First-principles data

Within PBEsol, monoclinic WTaSe5 in #15 is found to have a mean atomic volume of 24.4 Å3/atom. Within r2SCAN, tetragonal Ag2SrBaTe2F2 in #99 is found to have a ΔHf of -2.18 eV per atom. NiAgPt5 in R3m was studied in EAM (force field), where its mean atomic volume equals 14.7 Å3/atom. cubic Mn4C in #221 was studied in HSE06 (remark: doubtful), where its ΔHf equals 0.23 eV per atom. orthorhombic Ti2InYO7 in #74 was studied in PBEsol, where its effective mass of electrons equals 0.39 m_0. cubic CrNi4Se8 in #216 was studied in PET-OMat-S (machine-learned potential) (remark: not the ground state), where its lowest Γ-point phonon frequency excluding acoustic modes (imaginary reported as negative) equals 63.50 cm^-1. Within rev-vdW-DF2, orthorhombic S8O (octasulfur monoxide) in #29 (at 2 GPa) is found to have a mean atomic volume of 20.4 Å3/atom. Experimentally, S8O (Pca21) at ambient pressure has a volume of 23.66 Å³/atom (diffraction). monoclinic ZrHfSeTe5 in #6 was studied in optPBE-vdW, where its electronic density of states near the Fermi level (within about 0.2 eV) equals 0.302 states/eV per atom. Within PET-OMat-S (machine-learned potential), tetragonal Al4NiFeRu2 in #99 is found to have a C44 of 115.0 GPa, a polycrystalline Poisson's ratio ν (Hill average) of 0.272, a polycrystalline longitudinal sound velocity of 6.536 km/s, an isotropic aggregate VS of 3.660 km/s and a Debye temperature derived from elastic moduli of 518.5 K. NaAs3O4I2 in Amm2 was studied in HSE06, where its mean atomic volume equals 17.9 Å3/atom. SnPbGe3Si in Cm (Cm order with 57% unlike pairs) was studied in WC, where its electronic density of states near the Fermi level (within about 0.4 eV) equals 0.085 states/eV per atom. infinite-layer NiGdO2 was studied in LDA, where its electronic density of states near the Fermi level (within about 0.2 eV) equals 0.434 states/eV per atom, its average electron speed at the Fermi level equals 3.551 10⁵ m/s, its spin polarization around the Fermi energy equals -28.33 % and its max. atomic spin moment ms equals 6.809 μB.